Calculated properties

PBE+D3 predicts that α-BaSnP2O8 (-4.5% [010] uniaxial strain) has a computed minimum direct band gap of 3.878 eV. When unstrained BaSnP2O8 (C2/m) is measured, the optical gap is 3.65 eV (UV absorption edge, UV-Vis absorption).
HSE06@PBE predicts that M-YTaO4 in C2/c has a computed minimum direct band gap of 6.156 eV. Experiment gives it a band gap of 5.0 eV (transmittance).